Calculations on La5In3(100) surface (No. 140) (12.7 Å film) with HSE06 yield an electronic density of states near the Fermi level (within about 0.2 eV) of 0.849 states/eV per atom.
Calculations on a neutral Pt vacancy defect (Vac_Pt) (next to 8 Mg and 4 Pt) in Mg2ZrPt3 (No. 123) (24-atom cell) with HSE06 yield an electronic density of states near the Fermi level (within about 0.4 eV) of 0.406 states/eV per atom.
Calculations on BaLaTe2(10-10) surface (No. 166) (4.0 Å film) with HSE06 yield an electronic density of states near the Fermi level (within about 0.2 eV) of 0.574 states/eV per atom.
Calculations on MgZn6Ga2(010) surface (No. 71) (14.9 Å film) with BLYP (remark: doubtful: it includes the strain energy of another functional's geometry) yield a surface energy γ of 0.57 J m-2.
With r²SCAN+SOC, we obtain for Ta6RhPt5 (No. 71) (remark: doubtful: it includes the strain energy of another functional's geometry) an E_f of -0.67 eV/atom.
Calculations on SrS6 (C2/c) with OFR2 yield a mean atomic volume of 25.1 A^3/atom.
With PET-OMat-S+D3(BJ) (machine-learned potential), we obtain for a neutral Se-on-Au antisite (Se_Au) in LiLa2AuO2Se2 (No. 115) (32-atom cell, from the pure elements) a defect formation enthalpy ΔHf of 1.29 eV.
Calculations on MgScRhIn3 (No. 51) with MS-B86bl yield an electronic density of states near the Fermi level (within about 0.4 eV) of 0.303 states/eV per atom.
With HSE06, we obtain for a neutral Ti vacancy defect (Vac_Ti) in CaIn2TiO6 (No. 146) (40-atom cell) a theoretical widest gap in the density of states around EF of 2.220 eV, a theoretical energy separation between the highest filled and lowest empty states of 0.508 eV, a total spin magnetic moment of the cell of 4 μB and a largest local spin magnetic moment μ_spin of 0.617 μB.
Calculations on Ba2PoMnO6 (No. 225) with r2SCAN (remark: not the ground state) yield a theoretical energy band gap of 0.98 eV.
With r2SCAN, we obtain for a neutral Nb-on-Sn antisite (Nb_Sn) in TiNbSn4 (No. 140) (24-atom cell) an average outward breathing displacement of the defect's nearest neighbours of -0.043 Å and a maximum displacement of a host atom from its unrelaxed position of 0.470 Å.
Calculations on In3AlGaSbAs4 (No. 8) with r2SCAN (remark: doubtful: the gap is so narrow that the bands may be inverted) yield an electron effective mass of 0.03 m0.
Calculations on NaLi2AgI4(100) surface (No. 121) (9.9 Å film) with r2SCAN (remark: doubtful: it includes the strain energy of another functional's geometry) yield a surface energy γ of 0.32 J m-2.
Calculations on HfSn3Te4 (No. 107) with HSE06 yield a theoretical energy band gap of 0.00 eV.
With HSE06, we obtain for a Te dopant on a Se site (Te_Se) in Hf6CoSe2 (No. 157) (1 in 6) an electronic density of states near the Fermi level (within about 0.4 eV) of 0.441 states/eV per atom.
Calculations on a (11-20)-oriented film of KZnP (about 8 Å thick, with Rb for the outermost K) with HSE06 yield an ionization potential (IP) of 3.85 eV.
With PBEsol, we obtain for a neutral Pt vacancy (site 5 of 5) in Mg3WPt12 (P4/mmm) (32-atom cell, from the pure elements) a defect formation enthalpy ΔHf of 1.85 eV.
With r²SCAN+rVV10, we obtain for Ni substituting for Pt (site 1 of 4) in V2Pt9Ag (P4/mmm) (1 in 18) a substitutional energy of 0.37 eV.
With PET-OMat-S (machine-learned potential), we obtain for Cu2HgSiSeTe3(010) surface (No. 8) (4.3 Å film) (remark: doubtful: the cells may differ in a second way, such as a distortion that only some of them made, so their differences needn't come from the stated change) a surface energy γ of 0.28 J m-2.
With MEAM (force field), we obtain for Mn(0001) surface (No. 194) (9.9 Å film) a surface energy γ of 1.33 J m-2.
Calculations on a two-dimensional (2D) nanosheet of Zr2SSe2Te (No. 8) (2 layers) with r²SCAN+D3(BJ) yield an energy of cleavage of 0.35 J m-2.
Calculations on a (11-20)-oriented film of CTa2 (about 8 Å thick, with Cr for the outermost Ta) with r2SCAN (remark: doubtful) yield an electron work function of 4.24 eV.
Calculations on Hf5NbRh4 (No. 123) with PBEsol (remark: without LO-TO splitting) yield a highest optical phonon frequency at Γ of 207 cm⁻¹.
With HSEsol, we obtain for a La dopant on a Ba site (La_Ba) in Ba2Au (No. 139) (1 in 18) an electronic density of states near the Fermi level (within about 0.4 eV) of 0.749 states/eV per atom.
Calculations on a (110)-oriented film of CaLa4Au5 (about 10 Å thick ({110} on the underlying cubic axes), with Li for the outermost Ca) with r2SCAN yield an electron work function of 2.77 eV.
With r2SCAN, we obtain for a neutral La vacancy defect (Vac_La) in orthorhombic LaMnO3 (40-atom cell) an average outward breathing displacement of the defect's nearest neighbours of 0.216 Å and a maximum displacement of a host atom from its unrelaxed position of 0.383 Å.
Calculations on Nb3Au2 (No. 139) with r2SCAN yield an a of 3.401 Å and a unit cell dimension c of 15.29 Å. Experimentally, Nb3Au2 (I4/mmm) has a = 3.38, c = 15.18 Å (diffraction).
With BLYP, we obtain for a P dopant on an O site (P_O) (next to 1 Mg and 2 Mo) in wolframite-type MgMoO4 (12.5% P) a total spin magnetic moment of the cell of 1 μB and a largest local spin magnetic moment μ_spin of 0.639 μB.
Calculations on Co8NiPt2 (No. 8) with HSE06 yield an electronic density of states near the Fermi level (within about 0.4 eV) of 0.310 states/eV per atom and a near-EF spin polarization of -32.01 %.
Calculations on HfZr3Sb2P2 (No. 8) with r2SCAN yield an a of 6.643 Å, a lattice parameter b of 3.835 Å, a unit cell dimension c of 13.26 Å, a density of 7.448 g/cc, a mean nearest-neighbor separation of 2.683 Å and an average distance from Hf to its 3 nearest neighbors of 2.580 Å.
Calculations on the (100) surface of Ti2WGe2 (P4/mbm) (13.2 Å film) with r²SCAN+SOC (remark: doubtful: it includes the strain energy of another functional's geometry) yield a surface energy γ of 2.34 J m-2.
With r²SCAN+D3(BJ)-ATM, we obtain for a neutral O vacancy (next to 1 Sb and 2 V) in SbVO4 (I41md) (24-atom cell) a total spin magnetic moment of the cell of 8 μB and a largest local spin magnetic moment μ_spin of 1.632 μB.